Simulation summary

Experimentally, Ba2YInSe5 (Cmc21) has a band gap of 2.31 eV (powder, diffuse reflectance). At the HSE06@PBE level, Ba₂YInSe₅ (Cmc2₁, No. 36) shows a computed E_gap of 1.95 eV.